compound, symmetry, system, method, result, expt.
rhombohedral BiFeO3, R3c, +2% uniaxial strain along [0001], r2SCANh, computed bandgap energy 2.99 eV, -
ordered W0.5Mo0.5SSe, "P-6m2, #187", (0001)-plane biaxial strain: -1.5%, HSE06@PBE, computed lowest direct bandgap 1.488 eV, "W0.5Mo0.5SSe (alloy, P63/mmc): optical gap 1.74 eV (nanostructure, UV-Vis absorbance)"
H4K4NiPt, "P4/mmm, #123", uniaxial strain ε = -1% along [110], MACE-MPA-0+D3(BJ) (machine-learned potential), strain energy 0.214 meV/atom; axial stress under uniaxial loading (tensile positive) -0.351 GPa, -
ordered In0.4Ga0.6Sb0.2As0.8, "R3m, #160", -, SevenNet-l3i5+D3(BJ) (machine-learned potential), E_form -0.17 eV per atom, -